Simulation summary

We ran DFT (PBEsol) on RbYbSe2 in R-3m (remark: doubtful: two programs disagree under PBEsol) and found that its calculated energy band gap is 0.0 eV. When BaZnO2 in P3121 (biaxially strained by -2.4% in the (10-10) plane) is calculated with DSH, the calculated energy band gap is 5.3 eV. When TiV2W in Immm (ε_biax = -3% in the (100) plane, all other strains zero) is calculated with HSE12s, the calculated energy band gap is 0.0 eV. We ran M06-2X on Mg6STe5 in P3m1 and found that its calculated energy band gap is 4.7 eV. When C20H28O4 in P-1 is calculated with rVV10 (remark: doubtful: the cell isn't fully relaxed), the calculated energy band gap is 2.6 eV. When WC-type NbN (+1.5% shear deformation between [11-20] and [1-100]) is calculated with hybrid DFT (HSE06), the calculated energy band gap is 0.0 eV. In experiments on unstrained NbN (Fm-3m), the band gap is 0 eV (a metal, no gap). When 2H-WTe2 (using the ReTe2 cell parameters) is calculated with DFT (LDA), the calculated energy band gap is 0.2 eV. Measurements on WTe2 (1T' monolayer, Pmn21) find a band gap of 0.06 eV (monolayer, film, ARPES). When V3B4 in Immm (+1.5% uniaxial strain along [001]) is calculated with DFT (PBEsol), the calculated energy band gap is 0.0 eV. We ran hybrid DFT (HSE06) on LaIr2Zn2 in I4/mmm and found that its calculated energy band gap is 0.0 eV. We ran PBEsol+DMFT on NbW3S2Se6 in P-6m2 and found that its calculated energy band gap is 0.0 eV. When Mg2LaSi2 in P4/mmm is calculated with vdW-DF2, the calculated energy band gap is 0.0 eV. When RuTi2O6 in P312 is calculated with HSE03, the calculated energy band gap is 0.0 eV. We ran MS-PBEl on MnRhPd6 in P4/mmm (remark: doubtful) and found that its calculated energy band gap is 0.0 eV. When C4Br2F6Te in C2/c (P = 6 GPa) is calculated with DFT (LDA), the calculated energy band gap is 2.1 eV. We ran hybrid DFT (HSE06) on MoAsP in Pca21 (biaxially strained by +1% in the (001) plane) and found that its calculated energy band gap is 0.0 eV. When Fr2Ni2Br3Cl3 in R-3m (using the Fr2Pd2Br3Cl3 cell parameters) is calculated with DFT (r2SCAN), the calculated energy band gap is 0.6 eV.